First-principles data

PbMnCl2I2 (P2/m) by PBE+D3(BJ) (remark: doubtful) -> electron band mass 3.07 m₀
BaSrGa3Al (P3m1) by DFT-PBEsol -> length of lattice vector a 4.386 angstrom, c 9.794 angstrom
Nb3Mo3N4 (P4mm), C substituting for N (site 1 of 4), 12.5% C by SCAN -> DOS within ~0.4 eV of E_F 0.345 states/eV per atom
RuPd2NiSi8 (Cm) by MACE-MPA-0 (machine-learned potential) -> Voigt–Reuss–Hill shear modulus 17.89 GPa, isotropic Young's modulus in the Voigt–Reuss–Hill (VRH) scheme 51.23 GPa, maximum zone-centre phonon frequency ω_max of the modelled cell 343.6 1/cm, Hill-averaged Poisson ratio 0.431, polycrystalline longitudinal sound velocity 5.234 km/s, speed of sound (shear waves, polycrystal) 1.817 km/s
dhcp Pd (P63/mmc) by DFT-PBEsol -> mean atomic volume 14.6 Å3/atom; vs experiment: Pd (Fm-3m): volume 14.75 Å³/atom (diffraction)
ordered MgS0.8Te0.2 (R-3m), (11-20) facet, t_film = 5.7 Å by DFT-PBEsol -> conduction band minimum below the vacuum level 4.16 eV
TiNbN2 (P-6m2), (11-20) facet, t_film = 8.9 Å by PW91 -> DOS within ~0.2 eV of E_F 0.663 states/eV per atom
GeSi2N4 (P21/m), (010) facet, t_film = 6.0 Å by DFT-PBE -> calculated energy gap 1.69 eV
Ta2NbC3 (Immm), (001) surface, 4.7 Å film by DFT-PBE (remark: doubtful: it includes the strain energy of another functional's geometry) -> surface energy γ 3.45 J m⁻²
YTaO4 (P21), (100) facet, t_film = 5.2 Å by DFT-PBE -> ionization energy 6.73 eV
rhombohedral CrCl3, point defect V_{Cl}^×, 32-atom host supercell, Cr-rich regime by DFT (LDA) (remark: doubtful: it includes the strain energy of another functional's geometry) -> formation enthalpy 1.49 eV
ordered InAs0.5Sb0.5 (R3m), (11-20) facet, t_film = 8.9 Å by DFT-PBEsol -> conduction band minimum below the vacuum level 3.97 eV
HgSbSe2S, two-dimensional crystal by DFT-PBE -> electron band mass 0.22 m₀
AgFeAs (P4/nmm), (001) facet, t_film = 18.3 Å by MACE-MPA-0 (machine-learned potential) -> surface energy γ 0.55 J m⁻²
CaZrO3 (P3m1), (11-20) facet, t_film = 7.1 Å by DFT (LDA) -> surface energy γ 1.16 J m⁻²
Ga4Al3As7 (Cm), point defect V_{Ga}^× (site 4 of 4), 42-atom supercell by DFT-PBEsol (remark: doubtful) -> total spin magnetic moment of the cell 1 Bohr magnetons
ordered Ga0.5In0.5As0.5Sb0.5 (R3m), (11-20) facet, t_film = 4.3 Å by DFT-PBEsol -> ionization energy 4.98 eV
MoReS2Te2 (Imm2), (110) facet, t_film = 15.3 Å by DFT-r2SCAN -> DOS within ~0.2 eV of E_F 0.299 states/eV per atom
FePt2Ni (C2/m) by MACE-MPA-0 (machine-learned potential) -> mean atomic volume 13.8 Å3/atom
NaBiS2 (R-3m), (11-20) facet, t_film = 4.0 Å by DFT-HSE06 -> conduction band minimum below the vacuum level 2.30 eV
NiCuAl (Imm2), (010) facet, t_film = 6.6 Å by AM05 -> electron work function 4.14 eV
ZnIn2GeO6 (R-3), neutral In-on-Zn antisite, 40-atom cell by DFT-PBE -> average displacement of first-nearest-neighbor atoms away from the defect site 0.028 angstrom, maximum atomic displacement in the host lattice 0.091 angstrom
α-WB (I41/amd), (110) surface, 4.4 Å film by DFT-PBE -> surface energy γ 2.39 J m⁻²
GeSb2Te4 (R3m), two-dimensional crystal, 1-layer slab by HSE03 (remark: doubtful) -> ionization energy 4.74 eV